Computed values

## ordered CuGa$_{0.5}$Al$_{0.5}$O$_2$ [P$\bar{6}$m2]
r²SCAN results
formation energy: -1.89 eV/atom

## Rb$_2$KInI$_2$Br$_2$ [P2/m]
HSE results
density: 3.458 g/cm³
mean distance to the nearest neighbour: 3.507 Å
lattice constant a: 8.664 Å
lattice constant b: 5.000 Å
lattice constant c: 8.684 Å
β of the conventional cell: 109.5 °

## TaRu [Cmmm]
GGA-PBEsol results
density of states within about 0.2 eV of the Fermi level: 0.863 states/eV per atom
mean Fermi velocity: 4.497 10⁵ m/s
Drude plasma energy (mean over directions): 6.018 eV
resistivity times mean free path, ρλ (mean over directions): 7.101 10⁻¹⁶ Ω m²

## NaLiTeO$_4$ [I$\bar{4}$], +2.4% uniaxial strain along [110]
mTASK results
calculated smallest direct gap: 5.405 eV

## chalcopyrite CuBS$_2$
DD-RSH-CAM results
calculated band gap: 3.05 eV
expt.: optical gap 3.61 eV (at an unstated temperature, by diffuse reflectance, on a powder)

## Cd$_4$SnSe$_5$ [I4/mmm], +1% uniaxial strain along [110]
r²SCAN results
volume: 23.9 Å³/atom

## ZrPtGa [P63/mmc]
r2SCAN+rVV10 results
volume: 17.0 Å³/atom

## Ca$_2$NH [P$\bar{3}$m1]
HSE results
calculated band gap: 2.56 eV

## KNaS [P6$_3$/mmc]
GGA-PBEsol results
remark: doubtful
lowest optical phonon at the zone centre (negative if imaginary): -64.06 cm⁻¹

## BaAl$_2$O$_4$ [C2], -1.2% uniaxial strain along [001]
HISS results
calculated band gap: 6.59 eV
expt.: BaAl2O4 (P63): optical gap 6.5 eV (roughly, at 10 K, by ultraviolet excitation spectroscopy, on a powder)

## FrCdCl$_3$ [Pm$\bar{3}$m], +2.25% shear strain between [110] and [001]
GGA-PBEsol results
remark: without LO-TO splitting
highest zone-center phonon: 230 cm-1

## Ti3ReNi2 [P4/mmm], +3% uniaxial strain along [100]
MS-B86bl results
density of states within about 0.2 eV of the Fermi level: 1.054 states/eV per atom
energy relative to the unstrained cell: 5.908 meV/atom
uniaxial stress, positive in tension: 4.699 GPa

## Ag [Fm-3m], -1.5% biaxial strain in the (111) plane
r²SCAN results
resistivity at 300 K: 1.6 μΩ cm
expt.: unstrained Ag (Fm-3m): resistivity 1.59 μΩ cm (bulk)

## SnPbC$_3$Si$_3$ [Pm]
HSE results
volume: 15.7 Å³/atom

## VMo$_4$ [R$\bar{3}$m]
r²SCAN results
density of states within about 0.2 eV of the Fermi level: 0.505 states/eV per atom

## Ti$_4$O [Pm$\bar{3}$m]
HSE results
Poisson's ratio (Hill average): 0.243
longitudinal speed of sound in a polycrystal: 7.985 km/s
transverse speed of sound in a polycrystal: 4.651 km/s
elastic Debye temperature: 635.8 K